Simulation summary

Fe2PtCu8 [C2/m] by EAM (force field) => volume 11.8 Å³/atom
NbAlMo6 [P4/mmm], +4.5% biaxial strain parallel to (001) by GGA-PBEsol => volume 16.2 Å³/atom
Zn4O3S [I-42m], uniaxial strain ∥ [110]: -1.6% by HSE => mean transverse strain 0.598 %
C16H12N2O8PtS4 [P-1], P = 6 GPa by r2SCAN+rVV10 => volume 9.2 Å³/atom [observed: C16H12N2O8PtS4 (P-1) at ambient pressure: volume = 11.49 Å³/atom (173 K, diffraction)]